Simulation summary

Compound  Space group  System  Functional  Remark  Result  experiment
cinnabar-type mercuric telluride(10-10) surface  -  5.2 Å slab  GGA-PBEsol  -  ionization potential 4.5 eV  HgTe (F-43m): ionisation energy = 5.5 eV (photoelectric threshold)
SnGeSi4N8  Pm  substitutional carbon impurity at the nitrogen site (site 3 of 8), 1 in every 16 substituted  GGA-PBE  -  net spin moment of the cell 0.999 μB; largest spin moment on one atom 0.360 μB  -
iron monoaluminide  -  (110)-oriented slab, thickness of about 8 Å, with substitution of the outermost Al by Ti  RPBE  -  density of states within about 0.2 eV of the Fermi level 1.083 states/eV per atom; spin polarisation near the Fermi level -34.34 %; largest spin moment on one atom 1.502 μB  -
CuSeS  Pca2_1  -  WC  doubtful: it includes the strain energy of another functional's geometry  formation energy -0.1 eV per atom  -
Mo3WS3Se5  P3m1  substitutional chlorine impurity at the sulfur site (site 3 of 3), 1 in every 9 substituted  vdW-DF-C09  -  computed gap between filled and empty levels 0.000 eV  -
AlSc3N4  C2/m  -  GGA-PBEsol  -  computed widest gap near the Fermi level 0.211 eV; computed gap between filled and empty levels 0.211 eV  -
TiZrN2(110) surface  P4/mmm  4.5 Å slab  GGA-PBEsol  -  density of states within about 0.2 eV of the Fermi level 0.564 states/eV per atom  -
Al2InMgSi2(100) surface  Pmn2_1  6.0 Å slab  GGA-PBE  -  density of states within about 0.2 eV of the Fermi level 0.244 states/eV per atom  -
Bi2Sb2Se3Te3  Cm  neutral Te-on-Bi antisite (next to 3 Se and 3 Te), 30-atom cell  PBE+D3(BJ)  -  mean outward shift of the defect site's first shell of neighbours -0.020 Å; largest shift of a host atom 0.159 Å  -
NiPt2Co(110) surface  Pmmm  6.4 Å slab  PW91  -  net magnetic moment 0.9 μB per atom  -
Sn2Hf2S5Se3  Pm  -  r2SCAN+rVV10  doubtful: it includes the strain energy of another functional's geometry  formation energy -1.1 eV per atom  -
Al3Ni2  R-3m  (10-11) surface, 9.5 Å film  AM05  -  density of states within about 0.2 eV of the Fermi level 0.593 states/eV per atom  -
Ba2TeS5  Cmm2  -  GGA-PBEsol  -  bulk modulus 41 GPa  -
β-gallia(100) surface  -  11.9 Å slab  GGA-PBE  -  electron affinity 4.8 eV  electron affinity = 4 eV (single crystal, (100) face, photoemission spectroscopy)
TaSiAs(100) surface  P4/nmm  3.5 Å slab  GGA-PBEsol  -  mean distance to the nearest neighbour 2.468 Å; distance between the film's outermost nuclei 3.170 Å; shortest distance between two atoms 2.344 Å  -
PtSnSe4  P2/m  ultrathin sheet, 2-layer stack  r2SCAN+SOC  -  computed smallest direct gap 1.144 eV  -